Zr8Pd9Sn7 in F-43m, #216 by r²SCAN → D_calc 8.18 g/cc, cohesive energy per atom 5.14 eV per atom, total DOS at the Fermi energy 0.265 per eV per atom
NaZnGe in P4/nmm by r²SCAN → shear modulus μ 21 GPa, Young's modulus (Y) 54 GPa
Ni3IrN in Pm-3m, #221 by r²SCAN (remark: the magnetic order is undecided) → magnetic moment per atom 0.04 μB per atom
Li2HgAl2S5 in C2221, (510) surface by r²SCAN → E_surf 0.53 J/m2
Ti4GeN2 (131) surface in Cmcm, #63 by r²SCAN → E_surf 1.90 J/m2
Zr2Co3Ir in R-3m, #166 by r²SCAN → D_calc 10.27 g/cc, energy above the lowest-energy combination of other phases 36 meV atom⁻¹, cohesive energy per atom 5.88 eV per atom, total DOS at the Fermi energy 0.70 per eV per atom
Cr23RuO72 in Pm, #6 by HSE → computed band gap with SOC 2.12 eV
Hf3Pt3Sb4 in I-43d, #220 by HSEsol → magnetic moment per atom 0.00 μB per atom
calcite-type aluminium orthoborate in R-3c, #167 by HSE (remark: without LO-TO splitting) → ω_max(Γ) 1285 cm⁻¹
HfTa2C3 in Immm, #71 by r²SCAN → bulk elastic modulus 309 GPa
Nb2Te in P4/nmm, #129 by r²SCAN+D4 → V/N 21.8 Å³ per atom
NaMgAlB26C6N20 in P3, #143 by r²SCAN → E_form -0.97 eV per atom
RbKSn2O3 in R-3m, #166 by r²SCAN → E_form -1.57 eV per atom
chalcopyrite ZnSnP2 in I-42d, (112) surface by r²SCAN+rVV10 (remark: may be polar) → E_surf 1.15 J/m2
RbScO2 in P63/mmc by r²SCAN → E_form -2.94 eV per atom
Ba5Ta4O15 in R-3m, #166 by HSE → computed energy gap 4.40 eV; vs measured: Ba5Ta4O15 (P-3m1): band gap = 3.98 eV (powder, UV-vis diffuse reflectance)
AgVTeO5 in P21/c, #14 by r²SCAN+rVV10 → elongation of the Wulff polyhedron 1.22, flatness of the equilibrium crystal shape 1.11, surface area fraction of the dominant form on the equilibrium crystal shape 24 %, weighted surface energy of the Wulff shape 0.60 J/m2, energy of formation of a 5 nm nanocrystal -1.529 eV per atom, sphericity (Wulff construction) 0.92
LaF3 (lanthanum(III) fluoride) in Pnma, #62 by r²SCAN → E_form -4.50 eV per atom; vs measured: LaF3 (P-3c1): formation enthalpy = -1761 kJ/mol (298 K)
Cr3B2 (201) surface in P4/mbm, #127 by r²SCAN → work function 4.92 eV
K2Pd3Ge3 in P4/nmm, #129 by a learned potential, on slabs that it relaxed and DFT didn't → weighted surface energy ⟨γ⟩ from the Wulff construction (slabs optimised with an ML potential, not with DFT) 0.38 J/m2, percentage area of the dominant form in the equilibrium habit, from slabs optimised with a machine-learned interatomic potential and not DFT 65 %, flatness of the Wulff construction from slabs optimized with a machine-learned interatomic potential and not with DFT 3.81, elongation of the Wulff polyhedron based on surface slabs relaxed by a machine-learned force field instead of DFT 1, Wulff shape sphericity (MLIP-relaxed slabs, no DFT relaxation) 0.69
Sr2Pa2O7 in Fd-3m, #227 by HSE → computed energy gap 2.98 eV
KPtO3 (110) surface in Pn-3, #201 by r²SCAN → E_surf 0.99 J/m2
Zn3In2GaAs3Te3 in Pmm2, #25 by r²SCAN+rVV10 → hydrogenic donor ionization energy E_D 5.7 meV, effective donor Bohr radius a_D 100.6 Å, static permittivity ε_s in the screened Coulomb potential of a point charge 12.7
SnGe7Te8 in R3m, neutral Ge vacancy, Ge-rich by r²SCAN+rVV10 → formation energy E_f -0.16 eV